DFT results

1. Rb<sub>2</sub>Be<sub>2</sub>O<sub>3</sub> (rubidium beryllium oxide) (P2<sub>1</sub>/c): r2SCAN+rVV10 formation energy -2.27 eV/atom
2. Rb<sub>2</sub>CuTaS<sub>4</sub> (rubidium copper tantalum sulfide) (Fddd): r2SCAN volume 28.4 Å³/atom; vs measured: volume 28.19 Å³/atom (diffraction)
3. antifluorite Li2Te (Fm-3m): r2SCAN harmonic heat capacity at 298 K by r2SCAN, per volume 1.62 MJ/(m³·K)
4. RbMgI<sub>3</sub> (rubidium magnesium triiodide) (R-3): r2SCAN+rVV10 formation energy -1.36 eV/atom
5. pilsenite (Bi4Te3) (R-3m): optB86b-vdW density 8.39 g/cm³, energy above competing phases -17 meV/atom, states at Fermi level 0.02 per eV per atom; vs measured: density 8.45 g/cm³ (pilsenite)
6. SiOI<sub>2</sub> (C2): r2SCAN+rVV10 volume 33.2 Å³/atom
7. AgBiHgI<sub>6</sub> (silver bismuth mercury iodide) (P312): HSE06 calculated band gap 1.95 eV
8. TlWO3 (Pm-3m): r2SCAN density 11.45 g/cm³, energy above competing phases 150 meV/atom, cohesive energy 5.47 eV/atom, states at Fermi level 0.22 per eV per atom